DFT results

antiperovskite AlGd3C, -3.6% (001) biaxial strain; HSEsol; near-Fermi-level density of states (DOS, window half-width ≈ 0.2 eV): 0.300 states/eV per atom; spin polarization ratio near the Fermi energy: -7.74 %; largest local magnetic moment (spin contribution): 7.034 Bohr magnetons; strain-induced change in total energy: 39.79 meV/atom; ⟨σ∥⟩ (tension positive): -7.939 GPa
Sn2GeS5Se [P3m1]; rVV10; E_form: -0.36 eV atom⁻¹
ScKC2O6 [R-3]; DFT (PBEsol); volume per atom: 12.8 Å^3/atom
BaZnOS [P3m1]; MACE-MPA-0 (machine-learned potential); volume per atom: 22.1 Å^3/atom [expt.: BaZnOS (Cmcm): volume 19.47 Å³/atom (240 K, diffraction)]
Pb3Sn3Si2 [P3m1]; DFT (PBEsol); elastic stiffness constant C33: 80.98 GPa; elastic stiffness constant C44: 15.00 GPa; VRH Poisson's ratio: 0.318; longitudinal wave velocity of the polycrystalline aggregate: 3.142 km/s; transverse wave speed cT in a polycrystalline solid: 1.622 km/s; Debye temperature from elastic constants: 168.9 K
Co2LaGe2 [I4/mmm]; HSE06 hybrid DFT; volume per atom: 16.8 Å^3/atom
Ge7C [Cm]; SevenNet-0 (machine-learned potential) (remark: doubtful: it relaxed to a cell whose proportions differ from the given one's by over 8%); compression modulus: 58 GPa
In2Ni4Ti4SbAs [I-4]; r2SCAN meta-GGA; lowest zone-center optical phonon frequency (negative if imaginary): 104.4 cm-1
AlGa3PAs3 [Pmm2], +1.5% uniaxial deformation along [010]; DFT (PBEsol); strain-induced change in total energy: 1.750 meV/atom; uniaxial tensile stress (negative in compression): 1.682 GPa
HgCdZn2S3Se [Pm], -2.4% (001) biaxial strain; DFT (PBEsol); volume per atom: 22.2 Å^3/atom
Au2SiS3 [Cmc21]; LMBJ; calculated smallest valence-to-conduction band gap at the same k-point: 2.179 eV
Al2Ga2ScN5 [R3m], -1% (0001) biaxial strain; HSE12; calculated smallest valence-to-conduction band gap at the same k-point: 4.303 eV; strain-induced change in total energy: 3.208 meV/atom; ⟨σ∥⟩ (tension positive): -4.542 GPa